First-principles data

## TiHf2V (F-43m)
r2SCAN meta-GGA results
remark: doubtful
density of states N(E) averaged over approximately EF ± 0.2 eV: 0.690 states/eV per atom
mean Fermi velocity ⟨vF⟩: 3.450 10⁵ m/s
spin polarization near the Fermi level: -46.84 %
highest spin moment of any atom: 2.608 μ_B
Drude plasma energy ħω_p averaged over directions: 3.531 eV
ρ × λ (directional average): 15.58 10⁻¹⁶ Ω m²

## orthorhombic Mo3Al2GaSb3 (Fmm2, No. 42)
DFT (PBEsol) results
formation enthalpy: -0.15 eV per atom

## cubic K2SrCdCl6 (Fm-3m, No. 225)
MACE-MPA-0 (machine-learned potential) results
remark: without LO-TO splitting
ω_max(Γ): 275 cm-1

## rhombohedral CaPtCu2 (R3m, No. 160)
HSE06 hybrid DFT results
density of states N(E) averaged over approximately EF ± 0.2 eV: 0.288 states/eV per atom
mean Fermi velocity ⟨vF⟩: 8.074 10⁵ m/s

## kesterite-type Cu2ZnSnS4, -1.2% biaxial strain in the (001) plane
DFT (PBEsol) results
calculated direct gap Eg,dir: 0.152 eV

## monoclinic CdBr3 (C2, No. 5)
DFT (PBEsol) results
orientationally averaged electronic relative permittivity εr,∞: 3.745
isotropically averaged refractive index n(λ → ∞): 1.935

## orthorhombic TaPt (Cmcm, No. 63)
optB88-vdW results
remark: doubtful: it includes the strain energy of another functional's geometry
formation enthalpy: -0.54 eV per atom

## cubic NaMoTl2F6 (Fm-3m, No. 225), +1% biaxial strain in the (111) plane
PET-OMat-S (machine-learned potential) results
lowest zone-center optical phonon frequency (negative if imaginary): -44.86 cm-1

## orthorhombic SmIrPt (Imma, No. 74)
r2SCAN meta-GGA results
magnetization M: 1.84 μB/atom

## trigonal Sr2TeCl2 (P-3m1, No. 164)
PET-OMat-S (machine-learned potential) results
V/N: 32.8 Å^3/atom

## LiPtIn2 (Fm-3m)
r2SCAN+SOC results
density of states N(E) averaged over approximately EF ± 0.2 eV: 0.228 states/eV per atom
mean Fermi velocity ⟨vF⟩: 11.18 10⁵ m/s

## BaPtP2 (P2/m)
HISS+SOC results
density of states N(E) averaged over approximately EF ± 0.2 eV: 0.051 states/eV per atom

## tetragonal Sr2CdO2ClBr (I4mm, No. 107)
MACE-MPA-0 (machine-learned potential) results
lowest zone-center optical phonon frequency (negative if imaginary): 39.77 cm-1

## hexagonal ZnWN2 (P63/mmc, No. 194)
MGGAC results
hole conductivity effective mass (directional harmonic mean): 0.653 m_e

## cubic Y3Si (Pm-3m, No. 221)
AM05 results
density of states N(E) averaged over approximately EF ± 0.2 eV: 1.185 states/eV per atom
mean Fermi velocity ⟨vF⟩: 3.394 10⁵ m/s

## tetragonal CoPd3 (P4/mmm, No. 123)
SOGGA results
lowest zone-center optical phonon frequency (negative if imaginary): 118.2 cm-1

## tetragonal ZrHfGe2Sb2 (P4mm, No. 99)
HISS results
V/N: 20.6 Å^3/atom

## tetragonal Co2CrS4 (P-42m, No. 111)
N12-SX results
magnetization M: 0.57 μB/atom

## trigonal Ca2LuS3 (P-3m1, No. 164)
DFT (PBEsol) results
V/N: 20.8 Å^3/atom

## rhombohedral Sr2PAt (R-3m, No. 166)
DFT (PBEsol) results
V/N: 34.5 Å^3/atom

## cubic KTaO3, +1% uniaxial strain along [110]
r2SCAN meta-GGA results
remark: without LO-TO splitting
ω_max(Γ): 534 cm-1
observed: unstrained KTaO3 (Pm-3m): highest zone-centre phonon 543 cm⁻¹ (powder, 300 K, infrared reflectivity)

## trigonal InGa2Al3Se3S3 (P31m, No. 157)
TPSSh results
calculated E_gap: 2.17 eV

## trigonal ordered Mg0.5Hg0.5Te (P3m1, No. 156), at 4 GPa
DFT (PBEsol) results
lowest zone-center optical phonon frequency (negative if imaginary): 11.02 cm-1

## hexagonal Ti6AgGa (P-6m2, No. 187)
DFT (PBEsol) results
remark: without LO-TO splitting
ω_max(Γ): 281 cm-1

## tetragonal SiS2
HSE06 hybrid DFT results
calculated direct gap Eg,dir: 4.344 eV

## orthorhombic Al3P2As (C222, No. 21)
GFN1-xTB (tight binding) results
elastic-constant Debye temperature TD: 422.3 K

## cubic ScHfRuCu (F-43m, No. 216)
MACE-MPA-0 (machine-learned potential) results
isotropic shear modulus μ (Hill approximation): 49.61 GPa
Young's modulus (Voigt–Reuss–Hill average): 132.3 GPa
single-crystal elastic constant C11: 196.5 GPa
single-crystal elastic constant C12: 100.9 GPa
single-crystal elastic constant C44: 50.87 GPa
Poisson's ratio (Hill): 0.334

## SrPdP (I41md), -1.5% uniaxial strain along [100], other dimensions held
HSE06 hybrid DFT results
density of states N(E) averaged over approximately EF ± 0.2 eV: 0.339 states/eV per atom
strain energy per atom: 1.942 meV atom⁻¹
σ_uniaxial (tensile > 0): -1.915 GPa

## trigonal Ba2ZnF6 (P-3m1, No. 164)
DFT-LDA results
calculated E_gap: 5.63 eV

## monoclinic CsAg2Cl2I (P21/m, No. 11)
MACE-MPA-0 (machine-learned potential) results
incompressibility: 8 GPa

## monoclinic LiVS3 (Cm, No. 8)
PBEsol+U results
hole conductivity effective mass (directional harmonic mean): 1.659 m_e

## orthorhombic Hf2ZrGa3Al6 (Fmmm, No. 69), +1.6% biaxial strain in the (001) plane, other dimensions held
r2SCAN meta-GGA results
lowest zone-center optical phonon frequency (negative if imaginary): 65.20 cm-1